Simulation summary

LiFeC2O6 (R-3), P substituting for O, 1 in 24 / r2SCAN (remark: not the ground state) / cell length a: 4.714 Å / lattice parameter c: 15.22 Å / average nearest-neighbor distance at the doped site: 1.739 Å / relative change in mean atomic volume: 5.759 %
huntite-type TmAl3B4O12, N substituting for O (site 1 of 3), 1 out of 24 / PBEsol / cell spin magnetic moment: 5 μB / max. atomic spin moment m_s: 1.821 μB
ZrAu2 (I4/mmm), (100) surface, 5.3 Å film / HSE06 (remark: doubtful) / density of states within about 0.2 eV of the Fermi energy: 0.410 states/eV per atom
CrMn2Co intermetallic (Fm-3m, No. 225), Zn substituting for Co, 1 out of 8 / BEEF-vdW (remark: doubtful) / density of states within about 0.4 eV of the Fermi energy: 0.632 states/eV per atom / electron spin polarization in an energy window around E_F: 26.95 % / cell spin magnetic moment: 38.03 μB / max. atomic spin moment m_s: 2.956 μB
YNiGa2 intermetallic (Cmcm, No. 63) / HSE06 / density of states within about 0.4 eV of the Fermi energy: 0.335 states/eV per atom
tetragonal SrHfO3 (I4/mcm), Cu substituting for Hf, 1 in 6 / PBEsol+DMFT / max. long-lived d moment (PM state): 0.239 μB / maximum short-time (τ = 0) d-shell moment: 0.971 μB
Sn2GeSi (Pm, No. 6), Al substituting for Sn (site 4 of 6), 1 out of 12 / r2SCAN / density of states within about 0.4 eV of the Fermi energy: 0.132 states/eV per atom
Cd5S3SeTe (Imm2), (010) surface, 4.3 Å film / HISS / calculated VBM–CBM gap: 2.65 eV
Hg4ZnSe2Te3 (Imm2), neutral Se interstitial, 30-atom cell / PBEsol / largest displacement magnitude among host-lattice atoms: 1.304 Å
LaSiO3F (P-62m, No. 189) / SevenNet-l3i5 (machine-learned potential) / V/N: 14.1 A^3/atom; vs experiment: LaSiO3F (P-62c): volume = 13.15 Å³/atom (diffraction)
ScGe2TaO8 (I-4m2) / PBEsol / calculated density: 6.177 g/cm^3 / ⟨d_NN⟩: 1.803 Å / cell length a: 6.575 Å / lattice parameter c: 6.208 Å
Ba2SrIn2As4 (C2/m), (010) surface, 6.5 Å film / HSE06 / electron affinity: 2.96 eV
Pt3PdNi2Si6 (Pmm2) / SOGGA / V/N: 13.2 A^3/atom
Hf3TaSe8 (hafnium tantalum selenide), neutral Ta antisite on the Hf site (site 2 of 2) in a sheet, cell size N_atoms = 36 / PBEsol / density of states within about 0.4 eV of the Fermi energy: 0.299 states/eV per atom
Hf4C3 (hafnium carbide) (R-3m, No. 166), (11-20) surface, slab thickness = 6.5 Å / PBEsol / density of states within about 0.2 eV of the Fermi energy: 0.588 states/eV per atom
RuIr3Co intermetallic, slab model of the (001) surface, film thickness ~10 Å, plane indexed on the ordered lattice / PBEsol / density of states within about 0.2 eV of the Fermi energy: 1.213 states/eV per atom / electron spin polarization in an energy window around E_F: -0.54 % / max. atomic spin moment m_s: 1.341 μB
Li2TlCl3 (lithium thallium chloride) (Immm, No. 71), (010) surface, slab thickness = 10.2 Å / HSE06 / valence band maximum below the vacuum level: 7.36 eV
Pb2CdS3 (lead cadmium sulfide) (Immm, No. 71) / r²SCAN50 / calculated largest spacing between adjacent energy levels near the Fermi level: 3.232 eV / calculated HOMO-LUMO energy gap ΔE_HL: 3.232 eV
CsK2OCl (P4/mbm, No. 127) / r2SCAN / bulk modulus B_0: 20 GPa
Hf2ZrSnS8 (hafnium zirconium tin sulfide) (Pm, No. 6), 2D form, 1-layer-thick film / r²SCAN+D3(BJ) / ⟨d_NN⟩: 2.534 Å / z_max − z_min of the atomic positions: 3.125 Å / cell length a: 3.642 Å / unit-cell parameter b: 12.68 Å
wurtzite zinc monoxide, Sn substituting for Zn, 1 out of 18 / EV93 / calculated largest spacing between adjacent energy levels near the Fermi level: 1.099 eV / calculated HOMO-LUMO energy gap ΔE_HL: 1.099 eV; vs experiment: undoped ZnO (P63mc): band gap = 3.2 eV (bulk)
Co2Pt2NiAl intermetallic, slab model of the (010) surface, film thickness ~7 Å, plane indexed on the ordered lattice / PBEsol / density of states within about 0.2 eV of the Fermi energy: 1.161 states/eV per atom / electron spin polarization in an energy window around E_F: -57.51 % / max. atomic spin moment m_s: 1.754 μB
Pd2AuSn4 (R-3m), (10-11) surface, 3.7 Å film / optPBE-vdW / calculated VBM–CBM gap: 0.00 eV
β-nickel sulphide / r2SCAN / V/N: 13.6 A^3/atom; vs experiment: volume = 14.02 Å³/atom (diffraction)
(11-20)-oriented Sc2SiSe surface (R-3m, No. 166), slab thickness = 5.7 Å / BEEF-vdW (remark: doubtful: it includes the strain energy of another functional's geometry) / E_surf: 1.39 J/m²
TaNb3Se3S3 (Pm, No. 6) / HSE06 / E_f: -1.09 eV atom⁻¹
Al4GaB7P12 (P3m1, No. 156), far configuration / HSE06 / calculated largest spacing between adjacent energy levels near the Fermi level: 0.851 eV / calculated HOMO-LUMO energy gap ΔE_HL: 0.851 eV
Y3RuO7 (yttrium ruthenium oxide) (C2221, No. 20) / r²SCANh (remark: not the ground state) / calculated largest spacing between adjacent energy levels near the Fermi level: 1.925 eV / calculated HOMO-LUMO energy gap ΔE_HL: 1.925 eV / max. atomic spin moment m_s: 1.848 μB
AuAg4 intermetallic (R-3m, No. 166), (10-11) surface, slab thickness = 4.9 Å / PET-OMAD-S (machine-learned potential) / E_surf: 1.14 J/m²
Mn3B2O6 (Pnnm, No. 58), F substituting for O (site 2 of 2), 1 out of 24 / r2SCAN (remark: not the ground state) / substitutional energy: 1.87 eV
(11-20)-oriented LuTlPo2 surface (R-3m, No. 166), slab thickness = 13.2 Å / PBEsol / E_surf: 0.45 J/m²
FeZn2 intermetallic (I4/mmm, No. 139) / rMS-RPBEl / net magnetization: 0.82 μ_B/atom